First-principles data

formula, space group, system, measured, theory, remark, result
GeF2, "Pnma, #62", -, -, PBE0@PBE, -, computed bandgap 5.83 eV
BiSb3Se4Te2, -, "sheet, +0.8% biaxial strain in its plane", -, DFT-PBE, -, energy relative to the unstrained structure 0.858 meV/atom; average in-plane stress (tensile positive) 0.571 N/m
W2MoS4Se2, -, two-dimensional crystal, -, HSE03, doubtful, E_vac − E_CBM 3.93 eV
LiMgC12, "P6/mmm, #191", -, -, DFT-PBE, -, C33 88.91 GPa; C44 15.77 GPa; polycrystalline Poisson's ratio ν (Hill average) 0.215
PbSnAsF, "Amm2, #38", constrained to the PbSnPF lattice, -, DFT (LDA), -, computed bandgap 0.00 eV
orthorhombic tridymite (SiO2), "C222_1, #20", -, -, DFT-PBEsol, -, distance from silicon to the furthest atom in its first coordination sphere 1.621 Å
WSeS, -, "sheet, +2.25% uniaxial strain along a shortest lattice vector", -, DFT-PBE, -, electron band mass 0.31 m₀
SnSi3O8, "C2/m, #12", (010) plane strained biaxially by -3%, -, DFT-r2SCAN, doubtful, energy relative to the unstrained structure 27.53 meV/atom
GeSi5, "Imm2, #44", sheared by +1.2% between the [100] and [001] axes, -, GLLB-SC, -, hole effective mass (harmonic mean over directions) 0.228 m₀
YAlO3, R-3c, +1% biaxial strain in the (0001) plane, -, MACE-MPA-0 (machine-learned potential), -, energy relative to the unstrained structure 3.034 meV/atom; mean in-plane stress (negative in compression) 4.633 GPa
NbTi5C2N2, C2, +2% biaxial strain in the (001) plane, -, GFN1-xTB (tight binding), -, energy relative to the unstrained structure 8.969 meV/atom; mean in-plane stress (negative in compression) 6.607 GPa
Rb2CdSeSO6, "R-3m, #166", "R-3m-ordered, unlike-pair fraction 0%", -, MACE-MPA-0+D3(BJ) (machine-learned potential), -, atomic volume 17.0 A^3/atom
Co2Ni2VGe, "P3m1, #156", under 5 GPa, -, DFT-PBEsol, -, computed bandgap 0.00 eV
BiIn3Se2Te4, "Imm2, #44", -, -, DFT-r2SCAN, -, heat of formation -0.21 eV/atom
Pt2Cu3, "R-3m, #166", "+2% equibiaxial strain in (11-20), other strain components zero", -, DFT-PBEsol, -, average DOS within approximately ±0.2 eV of the Fermi level 0.505 states/eV per atom
Pt4S4Se3Te, "P3m1, #156", -, -, PBE+D3(BJ), -, average DOS within approximately ±0.4 eV of the Fermi level 0.545 states/eV per atom
Pt4GeSi3, "Pm, #6", (010) plane strained biaxially by +0.5%, -, DFT-PBEsol, -, atomic volume 15.3 A^3/atom
WS2, P63/mmc, -1.5% biaxial strain in the (0001) plane, -, PBE+D3(BJ), -, out-of-plane strain normal to (0001) 0.488 %
W2Mo2S5Se3, -, sheet, -, DFT-r2SCAN, doubtful, ionization potential (IP) 5.51 eV
BaSrTi2O6, "Pm, #6", (100) plane strained biaxially by +0.8%, "Ba0.5Sr0.5TiO3 (alloy, Pm-3m): optical gap 3.05 eV (film, spin-coated at 5500 rpm on Si(100), annealed 850 C, reflectance Tauc plot)", DFT-PBEsol, -, computed bandgap 1.86 eV
Nb2CN, "P3m1, #156", -, -, WC, doubtful: it includes the strain energy of another functional's geometry, "E − E(P-3m1 order, 8% unlike pairs) -15.51 meV/atom"
SiSSe, "P1, #1", constrained to the GeSSe lattice, -, HSE06@PBE, -, computed bandgap 3.61 eV
fcc Pt, -, -, "shear modulus 61 GPa (fcc, commercial purity), Young's modulus 168 GPa (isotropic), C11 346.7 GPa (cubic, single crystal), C12 250.7 GPa (fcc, 298 K)", DFT-PBEsol, -, average DOS within approximately ±0.2 eV of the Fermi level 1.782 states/eV per atom; average v_F 4.320 10⁵ m/s; VRH shear modulus G 63.27 GPa; Young's modulus (Voigt–Reuss–Hill average) 176.7 GPa; C11 350.6 GPa; C12 251.7 GPa
Hf4C3N, "R-3m, #166", (11-20) plane strained biaxially by +2.4%, -, DFT-PBEsol, -, average DOS within approximately ±0.2 eV of the Fermi level 0.161 states/eV per atom; mean in-plane stress (negative in compression) 12.85 GPa
Cu2SSe, "P3m1, #156", (0001) plane strained biaxially by -2.25%, -, SevenNet-0 (machine-learned potential), -, energy relative to the unstrained structure 6.772 meV/atom; mean in-plane stress (negative in compression) -2.422 GPa
rock-salt MgO, -, -, -, AM05, -, hole effective mass (harmonic mean over directions) 0.828 m₀
cubic perovskite SrTiO3, -, "ε_[111] = -1.2%, uniaxial", "unstrained SrTiO3 (cubic perovskite, Pm-3m): smallest direct gap 3.77 eV (single crystal, 300 K, spectroscopic ellipsometry)", GW (G₀W₀@LDA), -, computed minimum direct band gap 3.744 eV
Y2ScInN4, "C2/m, #12", -, -, PET-MAD-S 1.6 (machine-learned potential), -, heat of formation -1.53 eV/atom
AlB2-type WB2, P6/mmm, -, volume 8.03 Å³/atom (diffraction), BLYP, -, atomic volume 9.2 A^3/atom
Y2PtZn, P4/mmm, -, -, DFT-r2SCAN, -, average DOS within approximately ±0.2 eV of the Fermi level 0.530 states/eV per atom; average v_F 5.147 10⁵ m/s
TiSSe, -, "two-dimensional crystal, ε_biax = -2.4% in plane", -, BLYP, -, average DOS within approximately ±0.2 eV of the Fermi level 0.223 states/eV per atom; energy relative to the unstrained structure 11.74 meV/atom; average in-plane stress (tensile positive) -2.213 N/m
Al2PAs, "R3m, #160", -, -, DFT-PBE, doubtful: it includes the strain energy of another functional's geometry, heat of formation -0.55 eV/atom